crystal  symmetry  system  functional  remark  result  measured
Tl₂ZrBr₆  R3̄, no. 148  atomically thin sheet, 1-layer-thick film  rVV10  -  cleavage energy E_cl 0.3 J m⁻²  -
pyrochlore yttrium iridate  -  oxygen-site chlorine (next to 2 Ir), substituted fraction x = 1/28  SevenNet-0 (machine-learned potential)  -  substitution energy E_sub 2.1 eV  -
Nb₂W₈Mo  C2/m, no. 12  -  PBEsol  -  lowest optical-branch frequency at the BZ center (negative for an imaginary mode) 108.5 cm⁻¹  -
Cd₃ZnHgSeTe₄  Pm, no. 6  -  B1WC  -  calculated band gap 1.0 eV  -
HgZnCd₃STe₄  P1, no. 1  -  PBEsol  -  mean atomic volume 31 Å³/atom  -
Pd₂Au  I4/mmm, no. 139  neutral gold antisite on the palladium site, simulation box of 27 atoms  r2SCAN  -  N(E) within ~0.4 eV of E_F 1.077 states/eV per atom  -
aluminum monoxycarbide  P4̄m2, no. 115  neutral missing oxygen atom, simulation box of 32 atoms  r2SCAN  -  calculated largest E_g near the Fermi energy 1.451 eV; calculated E_LUMO − E_HOMO 1.451 eV  -
Pd₄P  I4₁/a, no. 88  -  r²SCAN+rVV10  -  formation energy per atom -0.4 eV/atom  -
Ta3NbNi4Si4  Pm  -  r2SCAN  -  bulk modulus B_0 234 GPa  -
strontium hexafluorotitanate  Fm3̄m, no. 225  (0 0 1) surface, t_film = 12.8 Å  optB88-vdW  -  electron affinity χ 4.5 eV  -
Nb₂Mo₂CN₃  P2/m, no. 10  -  HSE06  -  calculated band gap 0.0 eV  -
CaCo₂SiP  I4mm, no. 107  (1 0 0) surface, t_film = 5.7 Å  r²SCAN+rVV10  -  N(E) within ~0.2 eV of E_F 0.652 states/eV per atom  -
Rb₂TaSCl₅  I4mm, no. 107  sulfur-site antimony, substituted fraction x = 1/4  LDA  -  total spin magnetic moment of the cell 1 μ_B; highest spin magnetic moment among all atomic sites 0.575 μ_B  -
Co2ZrGe2  Fmmm  -  HISS+SOC  -  mean atomic volume 14 Å³/atom  -
InAl₄As₂Sb₃  Cm, no. 8  (0 1 0) surface, t_film = 6.4 Å  PBEsol  doubtful: the gap is so narrow that the bands may be crossed or inverted  calculated band gap 0.1 eV  -
InAl₃P₃As  Cm, no. 8  (0 1 0) surface, t_film = 7.9 Å  r²SCAN+D3(BJ)-ATM  -  electron affinity χ 4.1 eV  -
RbSbF₃Br  P1̄, no. 2  (0 1 0) surface, t_film = 13.6 Å  HISS  -  calculated band gap 5.3 eV  -
Zn3Sn2SiO9  C2  -  HSE06  -  calculated band gap 2.7 eV  -
In3Ga4As2Sb5  P1  S substituting for As (next to 3 Ga and 1 In), 1 in 4  AM05  doubtful: it includes the strain energy of another functional's geometry  substitution energy E_sub 0.0 eV  -
Y₆PSe₃S₂  C2/m, no. 12  neutral nitrogen at an interstitial site, simulation box of 36 atoms  rev-vdW-DF2  -  N(E) within ~0.4 eV of E_F 0.327 states/eV per atom  -
HfZr₄Se₇Te₃  P3m1, no. 156  neutral missing zirconium atom (site 4 of 4), 45-atom supercell, referenced to the pure elements  optB88-vdW  doubtful: it includes the strain energy of another functional's geometry  formation energy 7.0 eV  -
Sc₃Ni₃Li₂ZnAl₃  Imm2, no. 44  -  r²SCAN+rVV10  -  formation energy per atom -0.5 eV/atom  -
Rb₄HfTe₄  I4̄2m, no. 121  (1 1 0) surface, t_film = 15.7 Å  r2SCAN  -  electron affinity χ 1.7 eV  -
Cd₂ZnSe₃  P3m1, no. 156  (112̄0) surface, t_film = 10.5 Å  HISS  -  calculated band gap 2.6 eV  bulk Cd2ZnSe3 (alloy, P63mc): band gap 1.99 eV (295 K, photoluminescence)
Rh₄NiZnIn₂  P4/mmm, no. 123  zinc-site mercury, substituted fraction x = 1/4  r2SCAN  -  substitution energy E_sub 1.3 eV  -
Lu2Si2O7  C2/m  V substituting for Si, 1 in 6  HSE06  -  cell length a 6.740 Å; cell parameter along the b axis 8.910 Å; c-axis length 4.807 Å; mean dopant–neighbour distance over the 4 closest atoms 1.773 Å; per-atom volume change ΔV/V_0 1.710 %  -
Ga2V2O7  C2/m  (010) surface, 4.3 Å film  r²SCAN+rVV10  -  electron work function 4.6 eV  -
RuRhPtAl₃  Amm2, no. 38  -  mBEEF  -  N(E) within ~0.2 eV of E_F 0.205 states/eV per atom  -
MgAgInS₃  Cm, no. 8  -  SCAN  doubtful: it includes the strain energy of another functional's geometry  formation energy per atom -0.9 eV/atom  -
Mg₃CdZn₂Te₆  Cm, no. 8  -  r²SCAN+D3(BJ)  -  formation energy per atom -0.8 eV/atom  -
Y₂O₂BrI  P4mm, no. 99  bromine-site tellurium, substituted fraction x = 1/4  SCAN+rVV10  doubtful: differences from other cells or methods may come from unequal k-meshes, smearings or other settings  highest spin magnetic moment among all atomic sites 0.432 μ_B  -
ordered GaP₀.₆₂₅Sb₀.₃₇₅  R3, no. 146  -  r²SCAN0  -  calculated largest E_g near the Fermi energy 0.966 eV; calculated E_LUMO − E_HOMO 0.966 eV  -